Simulation summary

trigonal NbMoSe3S (P3m1) ((0001) plane strained biaxially by -3%) was studied in PBE+D3(BJ), where its volume equals 18.8 Å³/atom.

monoclinic Sn2Si4C5Ge (Pm) ([100] axis strained uniaxially by +0.5%) was studied in PET-OMat-S (machine-learned potential), where its volume equals 13.9 Å³/atom.

Within PET-OMAD-S (machine-learned potential), rhombohedral LiNbS3 (R-3c) (under an applied pressure of 16 GPa) is found to have a volume of 16.3 Å³/atom.

Within GGA-PBE, monoclinic Sr2ZrRuO6 (C2/m) ([001] axis strained uniaxially by -2.4%) is found to have a volume of 13.2 Å³/atom.

When Sc2O3 (Ia-3) is measured, the volume is 11.92 Å³/atom (diffraction). Within MACE-MPA-0 (machine-learned potential), monoclinic scandium(III) oxide (C2/m) is found to have a volume of 12.4 Å³/atom.

AlCo6P4 (P-6m2) was studied in PET-OMat-S (machine-learned potential), where its volume equals 11.2 Å³/atom.

Measurements on unstrained SiO2 (P3221) find a volume of 13.03 Å³/atom (diffraction). Within GGA-PBEsol, α-quartz SiO2 (P3221) (-1% biaxial strain in the (0001) plane) is found to have a volume of 12.6 Å³/atom.

monoclinic SnSSe (P2/m) ([001] axis strained uniaxially by +1%) was studied in r²SCAN+D3(BJ)-ATM, where its volume equals 25.1 Å³/atom.

tetragonal Sr2TiRuO6 (I4/m) ((001) plane strained biaxially by +1.2%) was studied in SevenNet-0 (machine-learned potential), where its volume equals 12.5 Å³/atom.

tetragonal Ru4Pt2NiAl7 (P4mm) ([110] axis strained uniaxially by -1.2%) was studied in MACE-MPA-0 (machine-learned potential), where its volume equals 13.5 Å³/atom.

monoclinic SnSi5Ge6 (C2) was studied in GGA-PBEsol, where its volume equals 22.4 Å³/atom.

trigonal SnSi7C8 (P3m1) ([0001] axis strained uniaxially by -2%) was studied in GFN1-xTB (tight binding), where its volume equals 11.4 Å³/atom.

As measured, Sr3As4 (Fdd2) has a volume of 28.30 Å³/atom (diffraction). Within GGA-PBEsol, orthorhombic Sr3As4 (Fdd2) is found to have a volume of 27.8 Å³/atom.

CrTiZrN3 (Imm2) (-2% biaxial strain in the (001) plane) was studied in SevenNet-0 (machine-learned potential), where its volume equals 10.3 Å³/atom.

Within DFT-LDA, trigonal Ga5AlAs6 (P3m1) is found to have a volume of 22.5 Å³/atom.

monoclinic InAlSb2 (Cm) was studied in MACE-MPA-0 (machine-learned potential), where its volume equals 26.4 Å³/atom.

Ca2HfSnO6 (I4mm) (at 6 GPa) was studied in PET-MAD-S 1.6 (machine-learned potential), where its volume equals 13.0 Å³/atom.

Experiment gives CuBiSCl2 (Cmcm) a volume of 21.81 Å³/atom (diffraction). orthorhombic CuBiSCl2 (Cmcm) was studied in r²SCAN+D3(BJ), where its volume equals 21.3 Å³/atom.

NbCrN2 (Pmm2) (-1.2% uniaxial strain along [001]) was studied in WC, where its volume equals 9.3 Å³/atom.

Within GGA-PBEsol, tetragonal TaSbO5 (I4mm) (under an applied pressure of 10 GPa) is found to have a volume of 17.2 Å³/atom.

Within GGA-PBEsol, tetragonal LaSi2TaO8 (I-4m2) (under an applied pressure of 2.5 GPa) is found to have a volume of 11.6 Å³/atom.

Within PBE+D3, monoclinic AuSbS2 (C2/m) is found to have a volume of 21.4 Å³/atom.

monoclinic CrFe4 (C2/m) was studied in GGA-PBEsol, where its volume equals 11.0 Å³/atom.

Within GGA-PBEsol, Sn3Se2Te (I4/mmm) (-1% biaxial strain in the (100) plane) is found to have a volume of 27.7 Å³/atom.

In the lab, LuAuSn (F-43m) shows a volume of 23.58 Å³/atom (diffraction). half-Heusler LuAuSn was studied in GGA-PBEsol, where its volume equals 23.6 Å³/atom.

Within GGA-PBE, trigonal Ga6NP3Sb2 (P3m1) is found to have a volume of 22.2 Å³/atom.

Within PET-MAD-S 1.6 (machine-learned potential), Ruddlesden-Popper Sr2ZrO4 ((001) plane strained biaxially by +1.6%) is found to have a volume of 15.8 Å³/atom.

Within GFN1-xTB (tight binding), rhombohedral Al2PAs (R3m) (under an applied pressure of 1.5 GPa) is found to have a volume of 21.0 Å³/atom.

Within GGA-PBEsol, orthorhombic calcium diiodide (Pnnm) is found to have a volume of 39.9 Å³/atom.

rhombohedral GeBiGaS4 (R3m) was studied in rev-vdW-DF2, where its volume equals 21.8 Å³/atom.

Within vdW-DF, monoclinic WMo3S3Te5 (Pm) (under an applied pressure of 2 GPa) is found to have a volume of 24.3 Å³/atom.

MgZn5O6 (P3m1) (+3% uniaxial strain along [1-100]) was studied in GGA-PBEsol, where its volume equals 11.9 Å³/atom.